SCAN run on orthorhombic Ca3La3Sn2 (space group Pmmm, no. 47) finished: electronic density of states near the Fermi level (within about 0.2 eV) = 0.890 states/eV per atom
DFT (PBEsol) run on NaCl-type AlSb finished: electronic density of states near the Fermi level (within about 0.2 eV) = 0.567 states/eV per atom, avg. Fermi velocity vF = 8.938 10⁵ m/s, E − EZB = 134.3 meV/atom
DFT (PBEsol) run on beta-NbRu finished: electronic density of states near the Fermi level (within about 0.2 eV) = 1.542 states/eV per atom, avg. Fermi velocity vF = 3.426 10⁵ m/s
DFT (PBEsol) run on MoReS4, sheet, +0.5% uniaxial strain along a shortest lattice vector finished: electronic density of states near the Fermi level (within about 0.2 eV) = 0.510 states/eV per atom, E(ε) − E(0) = 0.259 meV/atom, 2D uniaxial stress σ (positive in tension) = 0.489 N/m
DFT (PBEsol) run on CuGaO2 (space group R3m), -0.5% uniaxial strain along [1-100] finished: electronic density of states near the Fermi level (within about 0.2 eV) = 0.357 states/eV per atom, avg. Fermi velocity vF = 1.781 10⁵ m/s, E(ε) − E(0) = 0.064 meV/atom, uniaxial normal stress (compression negative) = -0.256 GPa
DFT (r2SCAN) run on monoclinic ZrTiV2N4 (space group P2/m, no. 10), +1.2% isotropic strain within the (001) plane (remark: doubtful) finished: electronic density of states near the Fermi level (within about 0.2 eV) = 0.538 states/eV per atom, E(ε) − E(0) = 4.358 meV/atom, mean in-plane stress σ∥ (positive = tensile) = 6.183 GPa
DFT (PBEsol) run on L12 MnPd3 (space group Pm-3m) finished: electronic density of states near the Fermi level (within about 0.2 eV) = 0.968 states/eV per atom, avg. Fermi velocity vF = 3.352 10⁵ m/s, spin polarisation in the vicinity of the Fermi level = -6.01 %, largest atomic spin magnetic moment = 3.852 μB, GH = 67.68 GPa, E_VRH = 180.9 GPa [experiment: MnPd3 (long-period Cu3Au-type superlattice, I4/mmm): ordered moment 4.1 μB (powder, for Mn, neutron diffraction)]
DFT (PBEsol) run on Sn2CGe (space group Pm), at 3 GPa (remark: doubtful) finished: electronic density of states near the Fermi level (within about 0.2 eV) = 0.377 states/eV per atom
DFT (PBEsol) run on AgCu2Sn (space group F-43m) finished: electronic density of states near the Fermi level (within about 0.2 eV) = 0.222 states/eV per atom, avg. Fermi velocity vF = 11.95 10⁵ m/s, elastic constant C11 = 104.3 GPa, elastic constant C12 = 118.7 GPa, elastic constant C44 = 37.49 GPa
vdW-DF-C09 run on orthorhombic ordered TaAs0.5P0.5 (space group Imm2, no. 44) finished: electronic density of states near the Fermi level (within about 0.2 eV) = 0.139 states/eV per atom
DFT (LDA) run on ZrTiN2 (space group R-3m), -3.6% biaxial strain in the (0001) plane finished: electronic density of states near the Fermi level (within about 0.2 eV) = 0.338 states/eV per atom, E(ε) − E(0) = 42.85 meV/atom, mean in-plane stress σ∥ (positive = tensile) = -19.17 GPa
DFT (PBEsol) run on L12 Zr3Al finished: electronic density of states near the Fermi level (within about 0.2 eV) = 0.727 states/eV per atom
DFT (PBEsol) run on tetragonal CoFePdNi5 (space group P4/mmm, no. 123) finished: electronic density of states near the Fermi level (within about 0.2 eV) = 1.305 states/eV per atom, spin polarisation in the vicinity of the Fermi level = -76.96 %, largest atomic spin magnetic moment = 2.915 μB
rSCAN run on CaCu5-type LaCu5 finished: electronic density of states near the Fermi level (within about 0.2 eV) = 0.644 states/eV per atom
rSCAN run on purple plague (Al2Au) (space group Fm-3m) finished: electronic density of states near the Fermi level (within about 0.2 eV) = 0.294 states/eV per atom, avg. Fermi velocity vF = 11.27 10⁵ m/s
DFT (LDA) run on ScGeGaTe4, sheet, on the lattice of ScGeSbTe4 finished: electronic density of states near the Fermi level (within about 0.2 eV) = 0.403 states/eV per atom
DFT (r2SCAN) run on rhombohedral Mo3Sb2 (space group R-3m, no. 166), pressurized to 9 GPa finished: electronic density of states near the Fermi level (within about 0.2 eV) = 0.665 states/eV per atom
DFT (LDA) run on IrPdGeSi (space group Pmn21) finished: electronic density of states near the Fermi level (within about 0.2 eV) = 0.191 states/eV per atom
DFT (r2SCAN) run on hexagonal MoVTe4 (space group P-6m2, no. 187), +1.5% isotropic strain within the (0001) plane finished: electronic density of states near the Fermi level (within about 0.2 eV) = 0.171 states/eV per atom, spin polarisation in the vicinity of the Fermi level = 54.96 %, largest atomic spin magnetic moment = 1.293 μB
DFT (PBEsol) run on body-centered cubic Li finished: electronic density of states near the Fermi level (within about 0.2 eV) = 0.482 states/eV per atom, avg. Fermi velocity vF = 8.319 10⁵ m/s, orientationally averaged unscreened plasma frequency = 6.724 eV, bulk resistivity × MFP, directional mean = 9.375 10⁻¹⁶ Ω m² [experiment: plasma energy 6.4 eV (Drude fit to optical data)]
DFT (PBEsol) run on monoclinic Co2AgCu3 (space group Pm, no. 6), cell parameters taken from Pt2AgCu3 finished: electronic density of states near the Fermi level (within about 0.2 eV) = 0.924 states/eV per atom, spin polarisation in the vicinity of the Fermi level = -62.95 %, largest atomic spin magnetic moment = 1.753 μB
DFT (PBEsol) run on NiSi (space group Pmmn), at 4 GPa finished: electronic density of states near the Fermi level (within about 0.2 eV) = 0.268 states/eV per atom, avg. Fermi velocity vF = 5.955 10⁵ m/s
DFT (PBE) run on Ga2Se2Te, 2D slab, cell parameters taken from Sb2Se2Te (remark: doubtful) finished: electronic density of states near the Fermi level (within about 0.2 eV) = 0.497 states/eV per atom
DFT (PBE) run on orthorhombic LiPtCu (space group Imma, no. 74) finished: electronic density of states near the Fermi level (within about 0.2 eV) = 0.388 states/eV per atom
DFT (PBE) run on tetragonal Hf2PdH2 (space group I4/mmm, no. 139), -1.5% isotropic strain within the (001) plane finished: electronic density of states near the Fermi level (within about 0.2 eV) = 0.618 states/eV per atom, E(ε) − E(0) = 1.432 meV/atom, mean in-plane stress σ∥ (positive = tensile) = -1.393 GPa
DFT (LDA) run on orthorhombic CdSnSSe (space group Pmm2, no. 25), cell parameters taken from PbSnSSe finished: electronic density of states near the Fermi level (within about 0.2 eV) = 0.129 states/eV per atom
WC run on trigonal HfTe2 (space group P-3m1, no. 164) finished: electronic density of states near the Fermi level (within about 0.2 eV) = 0.310 states/eV per atom, avg. Fermi velocity vF = 5.223 10⁵ m/s
DFT (r2SCAN) run on cubic Cu4SnP4 (space group P-43m, no. 215) finished: electronic density of states near the Fermi level (within about 0.2 eV) = 0.463 states/eV per atom
DFT (r2SCAN) run on rhombohedral CuInGaO4 (space group R3m, no. 160) finished: electronic density of states near the Fermi level (within about 0.2 eV) = 0.151 states/eV per atom, spin polarisation in the vicinity of the Fermi level = -94.15 %, largest atomic spin magnetic moment = 0.690 μB
DFT (PBEsol) run on GaBSb2 (space group R3m) finished: electronic density of states near the Fermi level (within about 0.2 eV) = 0.042 states/eV per atom
LDA (VWN) run on tetragonal LiMg (space group P4/mmm, no. 123), cell parameters taken from LiBi finished: electronic density of states near the Fermi level (within about 0.2 eV) = 0.449 states/eV per atom
DFT (PBEsol) run on GeSiC (space group Imm2), +1% biaxial strain in the (001) plane finished: electronic density of states near the Fermi level (within about 0.2 eV) = 0.075 states/eV per atom, E(ε) − E(0) = 1.602 meV/atom, mean in-plane stress σ∥ (positive = tensile) = 2.085 GPa